First-principles data

Compound	Symmetry	System	measured	Functional	Remark	Result
stibnite Sb2S3	Pnma	-	-	r2SCAN+rVV10	-	net spin moment 0.00 μB/atom
CsF6MnV	Imma	-	-	r2SCAN+U	-	maximum local moment m_max 4.21 Bohr magnetons; net magnetization 0.00 T; energy by which FM order is favored over the best competing order -4 meV per magnetic atom
InGaAsP	I212121	-	-	r2SCAN+rVV10	-	E_f -0.40 eV atom⁻¹
Cd3O4Rb2	Cm	-	-	r²SCAN	-	calculated smallest direct gap 0.76 eV
mercury difluoride	Fm-3m	-	cohesive energy 2.25 eV per atom (heats of formation)	r2SCAN+rVV10	-	volumetric mass density 9.42 g cm⁻³; cohesive energy per atom 2.49 eV atom⁻¹
Cr2Ti(210) surface	Fd-3m	spin polarization neglected	-	r²SCAN	-	work function 3.87 eV
Fe2HoSi2	I4/mmm	-	-	Meep, on r2SCAN	-	wire-grid polarizer extinction ratio at 365 nm 27.0 dB; wire-grid polarizer transmittance at 365 nm 65 %
lanthanum copper oxysulfide	P4/nmm	-	-	r²SCAN	-	net spin moment 0.00 μB/atom
B2Nb5Si T2 phase	-	-	-	r²SCAN	-	E_f -0.73 eV atom⁻¹
strontium pyroniobate	P-1	-	Sr2Nb2O7 (Cmc21): highest zone-centre phonon 864.9 cm⁻¹ (300 K, Raman scattering)	r²SCAN	without LO-TO splitting	top zone-centre optical mode 848 cm^-1
BaInPd2	Pmmn	-	-	r²SCAN	-	E_f -0.70 eV atom⁻¹
NRe2	P63/mmc	-	-	r²SCAN	-	volumetric mass density 18.74 g cm⁻³; cohesive energy per atom 6.68 eV atom⁻¹; DOS at EF 0.33 per eV per atom
AlPd2	Pnma	-	-	r²SCAN	-	E_f -0.83 eV atom⁻¹
GeSe3Si	C2/m	-	-	r2SCAN+D4	without LO-TO splitting	top zone-centre optical mode 494 cm^-1
AgInS4Zn2(103) surface	I-4	-	-	r2SCAN+rVV10	-	surface energy per unit area 0.71 J m⁻²
Ge7O16Zr	Immm	-	-	HSE	-	atomic volume 9.7 Å³/atom
GeO8Ti3	C222	-	-	HSE	-	calculated smallest direct gap 3.96 eV; bandgap calculated with spin–orbit coupling (SOC) 3.96 eV
MgO5Sn2	Cmcm	-	-	HSE06+D3	-	E_f -2.01 eV atom⁻¹
AgSn4Se5	I4/m	(310) surface	-	r2SCAN+rVV10	-	surface energy per unit area 0.40 J m⁻²
IrSc3Zn2(02-21) surface	P-3m1	-	-	r²SCAN	-	surface energy per unit area 1.64 J m⁻²
β1-InMg3	-	-	-	r²SCAN	-	net spin moment 0.00 μB/atom
ZrTiC	C2/m	(201) surface	-	r²SCAN	-	work function 3.63 eV
Al2MgN4Si	I-42m	-	-	r²SCAN	-	maximum directional lattice thermal conductivity at 300 K from the Boltzmann transport equation with r2SCAN 125.55 W/m·K; increase in κL from natural abundance to isotopically pure at 300 K in r2SCAN 6.6 %
AsBi3In4	P-43m	-	-	r2SCAN+rVV10	only rough, in a semimetal	ratio of the two largest principal plasma energies (smaller/larger) 1
warwickite-type BGaMgO4	-	-	-	r²SCAN	-	electronic dielectric permittivity εel (r2SCAN meta-GGA) 3.16
Co2MgO8Tc2	Imm2	-	-	Boltzmann equation in r2SCAN+U	-	proportion of κ_lat due to intermode phonon tunnelling at 300 K (Boltzmann transport, r²SCAN+U) 0.63 %; mean relative phonon linewidth at 300 K (BTE, r2SCAN+U) 0.61 %
AuPS4	P-1	-	-	HSE	-	calculated smallest direct gap 2.24 eV; bandgap calculated with spin–orbit coupling (SOC) 1.81 eV
In3VO7	Cmcm	-	-	DD-r2SCANH with spin-orbit coupling	-	calculated electronic band gap 2.92 eV
MgNiCu	Cmcm	-	-	r2SCAN, from the Fermi surface	-	mean plasma energy ħω_p 5.49 eV
Cd3MnTe4	I-42m	temperature: 300	-	Boltzmann equation in r2SCAN	-	mean ratio of phonon line width to phonon frequency at 300 K (DFT-BTE, r2SCAN) 1.96 %; r2SCAN BTE coherent share of κ_lat at 300 K 1.82 %
tetragonal lanthanum orthovanadate	I41/amd	-	-	r²SCAN	-	r2SCAN-BTE κl ∥ a at 300 K 7.08 W/m·K; b-axis lattice thermal conductivity at 300 K from the Boltzmann transport equation with r2SCAN 7.08 W/m·K; κph ∥ c (300 K, BTE, r2SCAN) 9.96 W/m·K; κ-weighted median phonon MFP (r2SCAN, BTE, 300 K) 37.8 nm; isotopically pure average lattice thermal conductivity at 300 K (r2SCAN, BTE) 8.05 W/m·K; relative weight of four-phonon processes in the scattering of heat-conducting phonons at 300 K (r2SCAN Boltzmann transport) 8.0 %
C2InNaO6	R-3	-	-	r2SCAN, of the electrons alone, at long wavelengths	-	optical anisotropy Δn 0.244; refraction index 1.662